Calculated properties

[GGA-PBEsol] Ta3Hf4TiSi8 (Pmm2): calculated bandgap = 0.00 eV
[RPBE] beta-GeTe: calculated bandgap = 0.45 eV; vs measured: GeTe (amorphous): optical gap 0.7 eV (298 K, Tauc gap)
[HSE] NaCl-type YbTe (remark: 4f levels left out): calculated bandgap = 2.18 eV; vs measured: band gap 1.8 eV (from the 4f states to the 5d bands, at an unstated temperature)
[WC] Mn3SnN (R-3m), +1.5% biaxial strain in the (0001) plane: calculated bandgap = 0.00 eV
[GGA-PBEsol] In2Ga3AlP6 (P3m1): calculated bandgap = 0.77 eV
[PBE0@PBE] MgCdZn2Te4 (Pm): calculated bandgap = 2.78 eV
[DFT-LDA] Cu2OF2 (C2/m), on the lattice of Sn2OF2: calculated bandgap = 0.00 eV
[LDA+SOC] Ca7La (P-6m2), -3% biaxial strain in the (0001) plane, other dimensions held: calculated bandgap = 0.00 eV
[GGA-PBE] Ag3Cu3N2 (P-4m2), -1.5% uniaxial strain along [110]: calculated bandgap = 0.44 eV
[HSE] B4AlNAs4 (R3m), on the lattice of B4AlNP4: calculated bandgap = 1.26 eV
[r2SCAN0] Ce3ZrO8 (C2/c), +2.4% biaxial strain in the (010) plane: calculated bandgap = 4.45 eV
[optB88-vdW] Bi2TiAlO6 (P4/mmm): calculated bandgap = 0.00 eV
[GGA-PBEsol] Ge (I4/mmm), started as Immm: calculated bandgap = 0.00 eV
[DFT-LDA] PbBr2 (Cmce): calculated bandgap = 2.23 eV; vs measured: PbBr2 (Pnma): band gap 4.1 eV (8 K, two-photon excitation spectroscopy)
[PBE0] WSe3 (P4/ncc): calculated bandgap = 1.39 eV
[optB88-vdW] Sn7Si5 (C2): calculated bandgap = 0.00 eV